Compound  Space group  Case  Method  Remark  Result  experiment
B6As5Sb  Cm  -2% biaxial strain in the (001) plane  r2SCAN  -  CBM effective mass 0.29 m0  -
monoclinic S5 Se3 V2 Zr2  Pm  -  rev-vdW-DF2  -  formation energy -1.2 eV per atom  -
ZrCoZn5  P4/mmm  -0.8% biaxial strain in the (001) plane  SCAN+rVV10  -  DOS near EF (about ±0.2 eV) 0.641 states/eV per atom  -
orthorhombic Pt1 Ru5 W2  Amm2  -  HSE12  -  DOS near EF (about ±0.2 eV) 0.282 states/eV per atom  -
rhombohedral Ga2 Hf1 Mg1 O6  R3  +3% axial strain in the [0001] direction  GLLB-SC  -  calculated band-gap energy 5.9 eV  -
orthorhombic Cr1 Rh1  Pmma  -  HSE06  doubtful: it includes the strain energy of another functional's geometry  formation energy 0.5 eV per atom  -
monoclinic Fe1 Si1  P2₁/c  -  PBEsol+SOC  -  magnetization M 0.4 μB per atom  Fe1 Si1 (phase not stated): saturation moment per atom = 0.1 μB (5 K, disordered alloy, per Fe atom, magnetisation measurements)
cubic Ba2 Ir1 S6 Zn1  Fm3̄m  -  PBEsol+SOC  -  calculated band-gap energy 0.0 eV  -
monoclinic In2 Li2 S1 Te3  C2  -  PET-OMAD-S (machine-learned potential)  -  formation energy -0.7 eV per atom  -
C11b Cr₂Al  I4/mmm  +1% axial strain in the [001] direction  PBEsol+DMFT  -  largest lasting magnetic moment of any d shell in the paramagnetic regime 0.265 μB; largest equal-time local magnetic moment of any d shell 1.951 μB; quasiparticle mass renormalization 1.337  -
monoclinic C₆H₂F₄  P2₁/c  external pressure of 4 GPa  r2SCAN+D3(BJ)  -  cell parameter a 4.218 Å; lattice parameter b 9.389 Å; length of lattice vector c 5.691 Å; density 2.280 g/cm³; mean distance to the closest neighbouring atom 1.251 Å; shortest F–neighbor distance in the first coordination shell 1.338 Å  C6H2F4 (P21/c): a = 4.472, b = 10.285, c = 6.342 Å (single crystal, 135 K, single-crystal diffraction, on the paper's own axes)
C27H20OS2  P-1  -  LDA  doubtful: it includes the strain energy of another functional's geometry  formation energy 0.0 eV per atom  -
Li2BaGeO4  I-42m  -  HSE06  -  calculated band-gap energy 5.7 eV  -
orthorhombic Au1 Ba1  Pnma  -  HSE06  doubtful: it includes the strain energy of another functional's geometry  formation energy -0.7 eV per atom  -
cubic Ba2 Co1 O6 P1  Fm3̄m  -  MACE-MPA-0 (machine-learned potential)  -  V/N 12 Å3/atom  -
orthorhombic Ag2 Nb1  Immm  -  HSE06  -  softest optical mode frequency at q = 0 (negative if unstable) 84.19 cm⁻¹  -
orthorhombic Mo2 Si2 Ti1 Zr1  Pmn2₁  using the HfZrMo₂Si₂ cell parameters  r2SCAN  -  DOS near EF (about ±0.4 eV) 0.486 states/eV per atom; G_VRH 95.99 GPa; Hill-averaged Young's modulus 240.2 GPa; VRH Poisson's ratio 0.251; longitudinal wave speed cL in a polycrystal 6.701 km/s; S-wave velocity of the polycrystalline material 3.862 km/s  -
trigonal C8 Si5 W3  P3m1  -  HSE06  -  DOS near EF (about ±0.4 eV) 0.267 states/eV per atom  -
trigonal Ba3 Hf1 Mn2 O9  P3m1  -  SCAN0  -  calculated band-gap energy 3.9 eV  -
Pb3STeSe  C2/m  +2.4% biaxial strain in the (100) plane, other dimensions held  HSE06  doubtful  directionally averaged hole effective mass (harmonic mean) 0.183 m0  -
BaInCuS3  Cmcm  -  vdW-DF2  -  median of the energy distribution of optical transitions 4.407 eV  -
CsNaTlPO4  I-4  -  r2SCAN+D3(BJ)  doubtful: it includes the strain energy of another functional's geometry  formation energy -2.0 eV per atom  -
pyrite-type PtN₂  -  +0.5% axial strain in the [001] direction  r2SCAN  -  E(ε) − E(0) 0.532 meV/atom; stress along the uniaxial loading direction (positive for tension) 3.632 GPa  -
Ta2Ga  I4/mmm  -  r2SCAN  -  density 14.07 g/cm³; mean distance to the closest neighbouring atom 2.813 Å; cell parameter a 3.412 Å; length of lattice vector c 8.751 Å; average nearest-neighbor distance at the 14-coordinate Ga site 3.001 Å  -